Calculations on Ir3Rb2CsO6 (Cm) with HSE06 yield a ρ of 9.453 g cm⁻³, a mean nearest-neighbour distance of 2.260 Å, an a-axis lattice constant of 5.690 Å, a unit-cell parameter b of 9.856 Å, a lattice parameter c of 6.405 Å and a β angle of the conventional unit cell of 107.2 deg. With AM05, we obtain for HfZr2Ru3 (P4/mmm) (remark: doubtful: it includes the strain energy of another functional's geometry) an E_f of -0.7 eV/atom. Calculations on InHfSc2C (P4/mmm) (+1.5% [110] uniaxial strain) with HSE06 yield a density of electronic states g(E) within roughly 0.2 eV on either side of the Fermi level of 0.327 states/eV per atom, an E_strain of 2.795 meV per atom and a uniaxial stress (+ tensile, − compressive) of 3.189 GPa. With r2SCAN, we obtain for ZrSi (F-43m) an energy relative to the Cmcm phase of 1323 meV per atom. Calculations on BiCuOTe (bismuth copper oxytelluride) (P4/nmm) with PBEsol yield a volume of 19 A^3/atom. With N12, we obtain for InTi2ScC (P4/mmm) a lowest Γ-point phonon frequency excluding acoustic modes (imaginary reported as negative) of 145.2 cm⁻¹. When Sc2MgS4 (Fd-3m) is measured, the volume is 21.43 Å³/atom (diffraction). With PBEsol, we obtain for Sc2MgS4 (R3m) a volume of 22 A^3/atom. Calculations on CuCo2Ba (Cm) with SevenNet-l3i5 (machine-learned potential) yield an ω_max(Γ) of the simulation cell of 255.6 cm⁻¹. With WC, we obtain for KClF6 (R-3) (remark: doubtful: it includes the strain energy of another functional's geometry) an E_f of -1.2 eV/atom. Calculations on Au4Ta (I4/m) with HISS yield a density of electronic states g(E) within roughly 0.2 eV on either side of the Fermi level of 0.472 states/eV per atom. With PBEsol, we obtain for LaLi2AgP2 (P-3m1) a volume of 17 A^3/atom. With r2SCAN, we obtain for Ga3NAs2 (Imm2) a volume of 18 A^3/atom. With PBEsol, we obtain for WFe2Ni (P4/mmm) (at 2.5 GPa) (remark: without LO-TO splitting) a top zone-centre optical mode of 274 cm⁻¹. With WC, we obtain for Li2MgGeS4 (I-4) a volume of 21 A^3/atom. Calculations on Al3GaAsSb3 (Amm2) (pressure: 1 GPa) with PBE0 yield a calculated direct band gap of 1.210 eV. With r2SCAN, we obtain for AlIn5As6 (R3) a calculated direct band gap of 0.496 eV.